Simulation summary

formula & symmetry & case & method & remark & result & observed \\
\hline
ZrPtSi & Pnma & - & GGA-PBE & - & lattice constant a 6.651 Å; unit cell dimension b 3.924 Å; cell length c 7.607 Å & a = 6.597, b = 3.902, c = 7.539 Å (quoted from experiment, on the paper's own axes) \\
Pd2Pt4Ge3 & Amm2 & - & PET-OMat-S (machine-learned potential) & - & lowest ω_opt(Γ) (< 0 if imaginary) 34.67 1/cm & - \\
Y2NiPtSb2 & P-4m2 & - & SevenNet-l3i5 (machine-learned potential) & - & VRH shear modulus G 34.97 GPa; E_Hill 93.60 GPa; ΔE_mix vs. F-43m YNiSb and F-43m YPtSb -2.879 meV/atom; Poisson's ratio from the Hill-averaged bulk and shear moduli 0.338; polycrystalline longitudinal elastic wave velocity v_l 4.184 km/s; polycrystalline shear wave velocity 2.069 km/s & - \\
Sn3GeO8 & Immm & tin-site bismuth (site 2 of 2), site fraction 1/6 & LDA & doubtful & net magnetic moment of the simulation cell (spin only) 0.202 μB; max. atomic spin moment m_s 0.040 μB & - \\